DFT results

zinc-blende ZnS was studied in PET-MAD-S 1.6 (machine-learned potential), where its volume per atom equals 19.6 Å3/atom. When ZnS (F-43m) is measured, the volume is 19.09 Å³/atom (diffraction).
Within WC, orthorhombic LiFeH4 (lithium iron hydride) (Cmmm, orthorhombic) is found to have a volume per atom of 7.3 Å3/atom.
CuPt-ordered GaAlAs2 (R3m) (at 1 GPa) was studied in DFT-PBEsol, where its calculated electronic band gap equals 0.69 eV.
orthorhombic AuBiH4 (gold bismuth hydride) (Cmmm, orthorhombic) was studied in rev-vdW-DF2, where its volume per atom equals 13.0 Å3/atom.
hexagonal ordered In0.5Ga0.5S (P63mc, hexagonal) was studied in PBE+D3(BJ) (remark: without LO-TO splitting), where its highest Γ-point phonon frequency equals 322 cm^-1.
monoclinic ScInAlN3 (scandium indium aluminum nitride) (Cm, monoclinic) (ε_biax = -3.6% in the (001) plane, all other strains zero) was studied in vdW-DF-C09, where its calculated smallest valence-to-conduction band gap at the same k-point equals 2.398 eV.
rhombohedral Eu2AgAl6Si4 (europium silver aluminum silicide) (R-3m, rhombohedral) was studied in PBE+U, where its unit-cell parameter a equals 4.206 Å and its c lattice constant equals 54.38 Å.
Within SevenNet-l3i5 (machine-learned potential), Ta2Co (I4/mcm) (-2% biaxial strain in the (001) plane) is found to have a volume per atom of 15.3 Å3/atom. Experiment gives unstrained Ta2Co (I4/mcm) a volume of 15.49 Å³/atom (diffraction).
Within WC, tetragonal NaLiZnS2 (sodium lithium zinc sulfide) (I-4m2, tetragonal) is found to have a volume per atom of 18.5 Å3/atom.
rhombohedral Bi2FeAlO6 (bismuth iron aluminum oxide) (R-3, rhombohedral) (ε_biax = +2% in the (0001) plane, all other strains zero) was studied in DFT-PBE, where its net magnetization equals 0.50 μB per atom.
Within SevenNet-0 (machine-learned potential), tetragonal K2TaNbO6 (potassium tantalum niobium oxide) (P4/mmm, tetragonal) is found to have a volume per atom of 13.2 Å3/atom.
Within DFT-PBE, rhombohedral MnTi2SnO6 (manganese titanium tin oxide) (R3, rhombohedral) (biaxial ε_∥ = +2%, (0001) plane) is found to have a net magnetization of 0.50 μB per atom.
Heusler LiNi2Sn (biaxial ε_∥ = +2%, (110) plane) was studied in PET-OMAD-S (machine-learned potential), where its volume per atom equals 13.2 Å3/atom. As measured, unstrained LiNi2Sn (Fm-3m) has a volume of 13.25 Å³/atom (diffraction).
Within DFT-PBE, cubic Ti3AlN (titanium aluminum nitride) (Pm-3m, cubic) (biaxial ε_∥ = +0.75%, (001) plane) is found to have an E(ε) − E(0) of 0.507 meV atom⁻¹ and a direction-averaged in-plane stress σ_ip (positive for tension) of 1.046 GPa.
monoclinic MgCdPb2O4 (magnesium cadmium lead oxide) (Pm, monoclinic) was studied in HSE06@PBE, where its calculated smallest valence-to-conduction band gap at the same k-point equals 3.154 eV.
orthorhombic intermetallic TaTiRu2Co2 (Imm2, orthorhombic) (biaxial ε_∥ = -3%, (010) plane) was studied in SevenNet-l3i5 (machine-learned potential), where its E(ε) − E(0) equals 21.30 meV atom⁻¹ and its direction-averaged in-plane stress σ_ip (positive for tension) equals -8.392 GPa.
Within DFT-PBEsol, tetragonal Sr2Mn2O5 (strontium manganese oxide) (P4/mmm, tetragonal) (AFM, alternating (100) planes) is found to have a net magnetization of 0.00 μB per atom.
Within rev-vdW-DF2, monoclinic ordered Sn0.25Ge0.75S (Pm, monoclinic) is found to have an E_form of -0.44 eV/atom.
A sheet of HfTiSe2Te2 (+2.4% uniaxial strain in its plane, at right angles to a shortest lattice vector) was studied in DFT-PBE, where its density of states within about 0.2 eV of the Fermi energy equals 0.257 states/eV per atom, its E(ε) − E(0) equals 3.733 meV atom⁻¹ and its uniaxial stress (tension positive) equals 1.111 N/m.
Within DFT-PBEsol, tetragonal KLaSn2O6 (potassium lanthanum tin oxide) (P4/mmm, tetragonal) (remark: doubtful) is found to have a harmonic mean of the directional hole effective masses of 1.864 m0.
orthorhombic intermetallic MnFe3Ni3Co (Pmm2, orthorhombic) (pressure: 6 GPa) was studied in MEAM (force field), where its volume per atom equals 11.1 Å3/atom.
Within DFT-PBE, vacancy-ordered double perovskite Cs2TeCl6 (Fm-3m, cubic) (under uniaxial strain of -1.6% in the [110] direction) (remark: doubtful) is found to have a harmonic mean of the directional hole effective masses of 2.562 m0.
Within MACE-MPA-0 (machine-learned potential), hexagonal intermetallic LuAl5 (P6/mmm, hexagonal) is found to have an elastic stiffness constant C44 of 17.11 GPa, a polycrystalline Poisson's ratio ν (Hill average) of 0.360, a v_L (polycrystal) of 4.954 km/s, a transverse elastic wave velocity in the polycrystal of 2.315 km/s and a Debye temperature derived from elastic moduli of 291.2 K.
Within DFT-PBEsol, K2PdC2 (P-3m1) (-1.5% biaxial strain in the (10-10) plane) is found to have a volume per atom of 23.1 Å3/atom.